Computed values

- MnCoF<sub>6</sub> (space group R-3): CHGNet 0.3.0 (machine-learned potential) bulk modulus K 33 GPa
- Hg<sub>8</sub>SeTe<sub>7</sub> (space group Pmm2): DFT-PBEsol ΔE<sub>f</sub> -0.17 eV atom⁻¹
- In<sub>4</sub>NaI<sub>5</sub> (space group R-3m): PET-OMat-S (machine-learned potential) ΔE<sub>f</sub> -0.74 eV atom⁻¹
- CoPtO<sub>2</sub> delafossite, -1.5% [0001] uniaxial strain: DFT-r2SCAN D(E) averaged from about 0.2 eV below to about 0.2 eV above E<sub>F</sub> 0.105 states/eV per atom, strain energy 4.682 meV/atom, uniaxial stress (+ tensile, − compressive) -9.562 GPa
- CuRhLu<sub>2</sub>Ge<sub>4</sub> (space group Amm2): DFT-PBEsol atomic volume 17.8 Å³ per atom
- AlFe<sub>2</sub>Hf (space group Fm-3m): DFT-r2SCAN (remark: doubtful: the run may have ended in a false, metastable or unconverged electronic or spin state) magnetization M 0.98 Bohr magnetons per atom
- CeP<sub>5</sub> (space group P2<sub>1</sub>/m): PBEsol+SOC D(E) averaged from about 0.4 eV below to about 0.4 eV above E<sub>F</sub> 1.299 states/eV per atom, maximum atom-resolved spin moment 0.034 μB
- Zn<sub>2</sub>Ga<sub>3</sub>Y<sub>3</sub>N<sub>2</sub> (space group R-3m), same cell size and shape as Y<sub>3</sub>Sc<sub>3</sub>Zn<sub>2</sub>N<sub>2</sub>: DFT-HSE06 D(E) averaged from about 0.4 eV below to about 0.4 eV above E<sub>F</sub> 0.505 states/eV per atom
- UNi2In (space group Fm-3m): DFT-r2SCAN atomic volume 16.6 Å³ per atom
- Ag<sub>2</sub>GeS<sub>2</sub>Te (space group Cmc2<sub>1</sub>): DFT-HSE06 computed min. direct gap 1.459 eV
- CH<sub>8</sub>N<sub>4</sub>O<sub>4</sub>S (space group P-1), under 1.5 GPa pressure: rVV10 atomic volume 8.2 Å³ per atom
- SbO<sub>2</sub>IF<sub>8</sub> (space group P2<sub>1</sub>/c), under 6 GPa pressure: HSE06+D3(BJ) lowest zone-center optical phonon frequency (negative if imaginary) 62.18 cm^-1
- lead scandium tantalum oxide (space group P4/mmm): DFT-r2SCAN ΔE<sub>f</sub> -2.58 eV atom⁻¹
- PtMn<sub>3</sub> (space group Pm-3m), uud state: DFT-r2SCAN D(E) averaged from about 0.2 eV below to about 0.2 eV above E<sub>F</sub> 0.614 states/eV per atom, average Fermi velocity 3.651 10⁵ m/s, spin polarization ratio near the Fermi energy -44.79 %, maximum atom-resolved spin moment 4.035 μB [observed: PtMn3 (Pm-3m): ordered moment 3 μB (for Mn, give or take 0.3, at 77 K, by neutron diffraction, on a powder)]
- Ir<sub>4</sub>RhHf<sub>5</sub> (space group P4/mmm), same cell size and shape as Hf<sub>5</sub>RhCo<sub>4</sub>: PBEsol+DMFT highest long-lived on-site d-electron moment in the paramagnetic (PM) phase 0.091 μB, maximum instantaneous local moment of a d shell 1.206 μB, quasiparticle mass enhancement 1.012
- ZnCdTe<sub>2</sub> (space group R3m), -1% (0001) biaxial strain: PET-OMat-S (machine-learned potential) lowest zone-center optical phonon frequency (negative if imaginary) 33.45 cm^-1